Computed values

- double perovskite Ba2FeMoO6 (space group Fm-3m): PBE DOS within ~0.2 eV of EF 0.204 states/eV per atom, spin polarization around the Fermi energy -100 %, highest spin magnetic moment among all atomic sites 3.676 Bohr magnetons; vs experiment: ordered moment 4.1 μB (for Fe, give or take 0.1, at 10 K, by neutron diffraction, on a powder)
- CoPtAl6 intermetallic (space group P-6m2): PBEsol average volume per atom 14.9 Å³/atom
- InAl5 (space group C2/m): PBE shortest Al–X distance (X in the first shell) 2.852 Å, d_max from Al to its first coordination shell 3.247 Å
- PbCdSSe (space group P4/mmm): PET-OMat-S (machine-learned potential) E_f -0.44 eV atom⁻¹